| Compound | Space group | Functional | Remark | Result | measured |
|---|---|---|---|---|---|
| Th₃Ni₃Sb₄ (thorium nickel antimonide) | I4̄3d | HSE06 | - | calculated least direct gap 1.19 eV; calculated band gap with spin-orbit coupling 0.90 eV | - |
| CuBe₂BSe₄ | I4̄2m | HSE06 | - | calculated least direct gap 3.06 eV; calculated band gap with spin-orbit coupling 2.96 eV; density 4.98 g/cm³; energy above competing phases 4 meV/atom | - |
| Ba2Hf7O16 | R-3 | HSE06 | - | calculated least direct gap 5.93 eV | - |
| CaCdTi₂O₆ (calcium cadmium titanium oxide) | P2₁/m | r2SCANh | - | calculated least direct gap 3.54 eV; calculated band gap with spin-orbit coupling 3.53 eV; density 5.21 g/cm³; energy above competing phases 10 meV/atom | - |
| C₁₀H₁₇ | P1̄ | HSE06+D3 | - | calculated least direct gap 3.85 eV; density 1.08 g/cm³; energy above competing phases 75 meV/atom | - |
| YTaRu₃OsSn₂ | Pmm2 | HSE06 | - | calculated least direct gap 0.49 eV | - |
| La₈Ge₁₀Si₈O₁₃ | P3̄m1 | HSE06 | - | calculated least direct gap 1.33 eV | - |
| Zn(NO₂)F₃ | P6₃/m | HSE06+D3 | - | calculated least direct gap 4.92 eV; density 3.05 g/cm³; energy above competing phases 96 meV/atom | - |
| hafnium zirconate | Pmma | PBE0 | - | calculated least direct gap 6.45 eV; density 6.53 g/cm³; energy above competing phases 17 meV/atom | - |
| sodium aluminum tetrafluoride | Cmcm | HSE06 | - | calculated least direct gap 9.27 eV | - |
| Cs4Pb3Sn | P-43n | r2SCANh | - | calculated least direct gap 1.49 eV; density 5.20 g/cm³ | - |
| BaHfSe₃ (barium hafnium selenide) | P2₁/c | r2SCAN | - | calculated least direct gap 0.49 eV; calculated band gap with spin-orbit coupling 0.38 eV | - |
| BNH₂ | Pmc2₁ | HSE06 | - | calculated least direct gap 5.29 eV | - |
| WSbOF₉ | P4/n | HSE06 | - | calculated least direct gap 6.14 eV | - |
| Li₂BeGeS₄ | I4̄ | r2SCAN | - | calculated least direct gap 3.62 eV | - |
| Ag₂In₂Mo₉S₁₁ (silver indium molybdenum sulfide) | C2/c | HSE06 | - | calculated least direct gap 1.28 eV; density 5.82 g/cm³; energy above competing phases 15 meV/atom | - |
| Sm₄Si₂O₇Te₃ | I4₁/amd | r2SCANh | 4f levels left out | calculated least direct gap 2.78 eV; calculated band gap with spin-orbit coupling 2.65 eV | - |
| Sn4AsP3 | R-3 | HSE06 | - | calculated least direct gap 0.98 eV | - |
| Cu₂InGaO₄ (copper indium gallium oxide) | P3̄m1 | HSE06 | - | calculated least direct gap 3.02 eV; density 6.32 g/cm³; energy above competing phases 53 meV/atom | - |
| ZnSnO₂ (zinc tin oxide) | Pca2₁ | HSE06 | - | calculated least direct gap 3.27 eV; calculated band gap with spin-orbit coupling 3.18 eV; density 5.42 g/cm³; energy above competing phases 29 meV/atom | - |
| Tb2CoGeO6 | R-3 | HSE06 | 4f levels left out | calculated least direct gap 4.40 eV; calculated band gap with spin-orbit coupling 4.17 eV | - |
| K5InSe4 | Pbca | HSE06 | - | calculated least direct gap 2.80 eV | - |
| LaN | R3m | HSE06 | - | calculated least direct gap 1.66 eV | - |
| Fe₃Al₂Si₃ (iron aluminum silicide) | P1̄ | HSE06 | - | calculated least direct gap 1.16 eV | band gap = 0.18 eV (polycrystal, Arrhenius plot of resistivity) |